{"formula": "HfZrTi2Si8", "sg": "Amm2", "case": "+2% biaxial strain in the (001) plane", "xc": "r2SCAN", "calculated bandgap [eV]": 0.00}
{"formula": "TaAl5", "sg": "P6322", "xc": "WC", "V/N [Å³/atom]": 16.1}
{"formula": "hexagonal KCl", "sg": "No. 194", "xc": "HSE06@PBE", "calculated bandgap [eV]": 5.97, "experimental value": "KCl (Fm-3m): band gap = 8.5 eV"}
{"formula": "BaRbFe4As4", "sg": "Cmmm", "case": "spins ferromagnetic", "xc": "PBE", "calculated bandgap [eV]": 0.00}
{"formula": "rhombohedral Sc5BN6", "sg": "No. 155", "xc": "MACE-MPA-0 (machine-learned potential)", "remark": "without LO-TO splitting", "maximum zone-center phonon frequency (no LO-TO splitting) [cm^-1]": 736}
{"formula": "tetragonal Al2AsSb", "sg": "No. 115", "case": "same cell size and shape as Ga2AsSb", "xc": "MACE-MPA-0 (machine-learned potential)", "second-order elastic constant C44 [GPa]": 37.25, "isotropic Poisson ratio (VRH)": 0.283, "polycrystalline longitudinal sound velocity [km s⁻¹]": 4.890, "transverse sound velocity vt of the polycrystalline aggregate [km s⁻¹]": 2.690, "elastic-constant Debye temperature TD [K]": 298.6}
{"formula": "tetragonal BiOCl", "case": "-1% [001] uniaxial strain", "xc": "r2SCAN+D4", "V/N [Å³/atom]": 18.6, "experimental value": "unstrained BiOCl (P4/nmm): volume = 18.49 Å³/atom (293 K, diffraction)"}
{"formula": "monoclinic NiCoB2", "sg": "No. 11", "xc": "LDA (VWN)", "density of states N(E) averaged over approximately EF ± 0.2 eV [states/eV per atom]": 0.497}